compound & space group & case & experiment & functional & remark & result \\
\hline
As5Ga2In3 & R3m, #160 & (11-20) face, 6.3 Å thick film & - & DFT-r2SCAN & - & average nearest-neighbor distance 2.517 Å; slab thickness d between the centres of the outermost atoms 4.857 Å; minimum distance between any two atoms 2.419 Å \\
Al2AsP & P-4m2, #115 & - & - & PET-MAD-S 1.6 (machine-learned potential) & - & frequency of the highest optical mode at Γ in the computed cell 408.0 cm-1; AlP–AlAs mixing energy (F-43m endmembers as reference) 7.524 meV atom⁻¹ \\
w-BN & P6_3mc, #186 & (10-10) face, 8.8 Å thick film & - & revPBE & doubtful: it includes the strain energy of another functional's geometry & surface energy per unit area 1.76 J/m² \\
O2Si & - & thin (0001)-oriented layer, approximately 7 Å thick, with S on the outermost O sites & - & HSE06@PBE & - & electron affinity χ 3.78 eV \\
α-GeSe & - & 2D sheet, thickness of 2 layers & GeSe (Pnma): electron affinity = 4.27 eV (ionisation energy less the band gap) & WC & - & electron affinity χ 3.65 eV \\
Fe2Ni3 & Immm, #71 & - & - & DFT-PBE & - & cell parameter a 2.512 Å; lattice constant b 3.533 Å; lattice parameter c 12.65 Å; D_calc 8.512 g cm⁻³; average nearest-neighbor distance 2.495 Å; minimum distance between any two atoms 2.491 Å \\
Bi2Pt & P31m, #157 & - & - & r²SCAN+SOC & - & electronic density of states near the Fermi level (within about 0.2 eV) 0.304 states/eV per atom \\
rocksalt MgS & - & (001) face, 7.8 Å thick film & - & HSE06@PBE & - & VBM depth below vacuum 6.23 eV \\